Simulation summary

With r²SCAN, we obtain for Al$_9$NbTaHf [Fmm2, #42] a mass density of 5.970 g/cm^3, an average nearest-neighbor distance of 2.713 Å, a lattice constant a of 5.462 Å, a lattice constant b of 8.644 Å, a unit cell dimension c of 16.38 Å and a Hf-site bond length averaged over the 12 nearest neighbours of 2.851 Å.
Calculations on Al$_2$GaB$_2$As$_5$ [R3m, #160] with r²SCAN yield a mass density of 4.496 g/cm^3, an average nearest-neighbor distance of 2.233 Å, a lattice constant a of 3.763 Å, a unit cell dimension c of 46.98 Å and a Ga-site bond length averaged over the 4 nearest neighbours of 2.389 Å.
With HSE06, we obtain for tetragonal InAgS$_2$ a mass density of 4.797 g/cm^3, an average nearest-neighbor distance of 2.502 Å, a lattice constant a of 5.915 Å, a unit cell dimension c of 11.35 Å and an average distance between Ag and its 4 nearest neighbours of 2.581 Å. When InAgS2 (I-42d) is measured, the density is 5 g/cm³ (chalcopyrite, X-ray) and a = 5.879, c = 11.203 Å (chalcopyrite).
With r²SCAN, we obtain for AlCoIrNb [F$\bar{4}$3m, #216] a mass density of 10.71 g/cm^3, an average nearest-neighbor distance of 2.653 Å, a lattice constant a of 6.128 Å and a Nb-site bond length averaged over the 8 nearest neighbours of 2.653 Å.
Calculations on GaScCO [R$\bar{3}$m, #166] with r²SCAN yield a mass density of 4.962 g/cm^3, an average nearest-neighbor distance of 2.048 Å, a lattice constant a of 3.289 Å, a unit cell dimension c of 30.59 Å and a Ga-site bond length averaged over the 4 nearest neighbours of 2.011 Å.
Calculations on In$_2$Pt [Fm$\bar{3}$m, #225] (+2.25% axial strain in the [110] direction) with r²SCAN yield a mass density of 10.66 g/cm^3, an average nearest-neighbor distance of 2.766 Å, a shortest In–X distance (X in the first shell) of 2.766 Å, a longest center-to-vertex distance in the In coordination polyhedron of 2.795 Å and an avg. transverse strain ε$_T$ of -0.776 %. In experiments on unstrained In2Pt (damiaoite, Fm-3m), the density is 10.94 g/cm³.
With r²SCAN, we obtain for TiGeN$_2$O [Cc, #9] a mass density of 3.555 g/cm^3, an average nearest-neighbor distance of 1.798 Å, a lattice constant a of 9.782 Å, a lattice constant b of 5.996 Å, a unit cell dimension c of 5.241 Å and an angle between the a and c axes of the conventional cell of 90.08 degrees.
Calculations on SnCa$_2$GeP$_4$ [I$\bar{4}$, #82] with r²SCAN yield a mass density of 3.291 g/cm^3, an average nearest-neighbor distance of 2.479 Å, a lattice constant a of 6.758 Å, a unit cell dimension c of 8.737 Å and a Ca-site bond length averaged over the 4 nearest neighbours of 2.885 Å.
With r²SCAN, we obtain for Cu2CdSnSSe3 [Cm] a mass density of 5.500 g/cm^3, an average nearest-neighbor distance of 2.396 Å, a lattice constant a of 8.174 Å, a lattice constant b of 8.183 Å, a unit cell dimension c of 6.964 Å and an angle between the a and c axes of the conventional cell of 125.6 degrees.
Calculations on HgCs$_2$I [Cmcm, #63] with r²SCAN yield a mass density of 4.348 g/cm^3, an average nearest-neighbor distance of 3.650 Å, a lattice constant a of 5.490 Å, a lattice constant b of 30.61 Å, a unit cell dimension c of 5.393 Å and an I-site bond length averaged over the 6 nearest neighbours of 3.863 Å.
With PBEsol, we obtain for AlW [I4$_1$/amd, #141] a mass density of 11.73 g/cm^3, an average nearest-neighbor distance of 2.686 Å, a lattice constant a of 4.408 Å, a unit cell dimension c of 6.144 Å and a closest interatomic contact involving tungsten of 2.686 Å.
Calculations on In$_4$AuCo [P4/mmm, #123] with r²SCAN yield a mass density of 9.249 g/cm^3, an average nearest-neighbor distance of 2.698 Å, a lattice constant a of 4.423 Å, a unit cell dimension c of 6.563 Å and a Co-site bond length averaged over the 8 nearest neighbours of 2.668 Å.
With r²SCAN, we obtain for OsLaSi$_3$ [I4mm, #107] a mass density of 7.478 g/cm^3, an average nearest-neighbor distance of 2.522 Å, a lattice constant a of 4.283 Å, a unit cell dimension c of 10.01 Å and an Os-site bond length averaged over the 5 nearest neighbours of 2.379 Å.
With HSE06, we obtain for PtPdTiZrSi$_2$ [I2$_1$2$_1$2$_1$, #24] a mass density of 7.801 g/cm^3, an average nearest-neighbor distance of 2.557 Å, a lattice constant a of 5.956 Å, a lattice constant b of 5.957 Å, a unit cell dimension c of 11.92 Å and an average distance between Pt and its 8 nearest neighbours of 2.583 Å.
Calculations on Ga$_2$In$_3$AlAs$_2$P$_4$ [C2, #5] with HSE06 yield a mass density of 4.569 g/cm^3, an average nearest-neighbor distance of 2.443 Å, a lattice constant a of 5.739 Å, a lattice constant b of 17.32 Å, a unit cell dimension c of 5.738 Å and an angle between the a and c axes of the conventional cell of 90.20 degrees.
Calculations on cubic perovskite CaCsCl$_3$ [Pm$\bar{3}$m, #221] with HSE06 yield a mass density of 2.874 g/cm^3, an average nearest-neighbor distance of 2.948 Å, a lattice constant a of 5.444 Å and a Ca-site bond length averaged over the 6 nearest neighbours of 2.722 Å. In experiments on CaCsCl3 (Pm-3m), the density is 2.9 g/cm³ and a = 5.399 Å (cubic perovskite, 260 K, neutron powder diffraction).
Calculations on InNiRhLi [F$\bar{4}$3m, #216] with r²SCAN yield a mass density of 8.399 g/cm^3, an average nearest-neighbor distance of 2.630 Å, a lattice constant a of 6.074 Å and a Li-site bond length averaged over the 8 nearest neighbours of 2.630 Å.
With r²SCAN, we obtain for ZnCoAuHf [F$\bar{4}$3m, #216] (remark: not the ground state) a mass density of 13.08 g/cm^3, an average nearest-neighbor distance of 2.741 Å, a lattice constant a of 6.331 Å and a Co-site bond length averaged over the 8 nearest neighbours of 2.741 Å.
Calculations on SnSrO$_3$ [R$\bar{3}$, #148] with r²SCAN yield a mass density of 5.741 g/cm^3, an average nearest-neighbor distance of 2.139 Å, a lattice constant a of 5.610 Å, a unit cell dimension c of 16.20 Å and a Sr-site bond length averaged over the 6 nearest neighbours of 2.533 Å. Experiment gives SnSrO3 (orthorhombic, Pnma) a density of 6.56 g/cm³ (powder, X-ray density).
With r²SCAN, we obtain for GaCdSc [P$\bar{6}$m2, #187] a mass density of 6.427 g/cm^3, an average nearest-neighbor distance of 2.788 Å, a lattice constant a of 4.563 Å, a unit cell dimension c of 3.255 Å and a Cd-site bond length averaged over the 3 nearest neighbours of 2.634 Å.
Calculations on Y$_3$LaO [P4/mmm, #123] with r²SCAN yield a mass density of 5.469 g/cm^3, an average nearest-neighbor distance of 2.674 Å, a lattice constant a of 4.797 Å, a unit cell dimension c of 5.564 Å, an average distance between La and its 2 nearest neighbours of 2.782 Å and an average distance between Y and its 2 nearest neighbours of 2.729 Å.
With PBEsol, we obtain for LaRuRhAs2 [I-4m2] a mass density of 8.821 g/cm^3, an average nearest-neighbor distance of 2.588 Å, a lattice constant a of 4.067 Å, a unit cell dimension c of 11.22 Å and a La-site bond length averaged over the 16 nearest neighbours of 3.349 Å.
Calculations on Cd$_3$ZnMgTe$_5$ [P1, #1] with PBEsol yield a mass density of 5.417 g/cm^3, an average nearest-neighbor distance of 2.715 Å, a lattice constant a of 6.398 Å, a lattice constant b of 7.819 Å, a unit cell dimension c of 7.834 Å and an average distance between Zn and its 4 nearest neighbours of 2.637 Å.
With rVV10, we obtain for W$_2$P$_3$ [P6$_3$/mmc, #194] a mass density of 9.085 g/cm^3, an average nearest-neighbor distance of 2.487 Å, a lattice constant a of 3.199 Å, a unit cell dimension c of 19.00 Å and an average P-site bond length (first coordination sphere) of 2.487 Å.
With r²SCAN, we obtain for VNb$_2$Ta$_4$ [Cmmm, #65] a mass density of 12.90 g/cm^3, an average nearest-neighbor distance of 2.666 Å, a lattice constant a of 5.141 Å, a lattice constant b of 8.848 Å, a unit cell dimension c of 5.437 Å and an average distance between V and its 4 nearest neighbours of 2.558 Å.
With r²SCAN, we obtain for GaNi$_4$Lu [F$\bar{4}$3m, #216] a mass density of 10.16 g/cm^3, an average nearest-neighbor distance of 2.525 Å, a lattice constant a of 6.792 Å and a Ga-site bond length averaged over the 16 nearest neighbours of 2.846 Å.
With PBEsol, we obtain for CdCaSrS$_3$ [C2/c, #15] a mass density of 4.069 g/cm^3, an average nearest-neighbor distance of 2.760 Å, a lattice constant a of 7.000 Å, a lattice constant b of 11.92 Å, a unit cell dimension c of 6.990 Å and an angle between the a and c axes of the conventional cell of 109.8 degrees.
With r²SCAN, we obtain for Cu$_6$Tl$_2$Se$_3$S [Cm, #8] a mass density of 7.594 g/cm^3, an average nearest-neighbor distance of 2.506 Å, a lattice constant a of 14.64 Å, a lattice constant b of 3.888 Å, a unit cell dimension c of 8.678 Å and an angle between the a and c axes of the conventional cell of 110.4 degrees.
Calculations on Be$_2$SSe [P$\bar{4}$m2, #115] with r²SCAN yield a mass density of 3.387 g/cm^3, an average nearest-neighbor distance of 2.155 Å, a lattice constant a of 3.551 Å, a unit cell dimension c of 5.017 Å and a Be-site bond length averaged over the 4 nearest neighbours of 2.175 Å.
Calculations on Mg$_2$STe [P3m1, #156] with r²SCAN yield a mass density of 3.117 g/cm^3, an average nearest-neighbor distance of 2.537 Å, a lattice constant a of 4.286 Å, a unit cell dimension c of 6.974 Å and a closest interatomic contact involving magnesium of 2.441 Å.
Calculations on Na$_2$CsAs [Fm$\bar{3}$m, #225] with HSE06 yield a mass density of 3.657 g/cm^3, an average nearest-neighbor distance of 3.345 Å, a lattice constant a of 7.725 Å and a Na-site bond length averaged over the 8 nearest neighbours of 3.345 Å.
Calculations on VTi$_3$C$_3$N [Amm2, #38] with r²SCAN yield a mass density of 5.265 g/cm^3, an average nearest-neighbor distance of 2.100 Å, a lattice constant a of 3.002 Å, a lattice constant b of 6.015 Å, a unit cell dimension c of 8.544 Å and a V-site bond length averaged over the 6 nearest neighbours of 2.106 Å.